Calculated properties

Within PBEsol, an arsenic-on-silicon substitution (site 1 of 2) in Ge$_{2}$Si (P3m1) (+4.5% (0001) biaxial strain ({111} of the parent cubic lattice), 1 out of 8 replaced) (remark: doubtful) is found to have a substitution energy of 0.0 eV.
Within MACE-MPA-0+D3(BJ) (machine-learned potential), cadmium chloride (R$\bar{3}$m) is found to have an atomic volume of 25 A^3/atom. As measured, it has a volume of 24.94 Å³/atom (diffraction).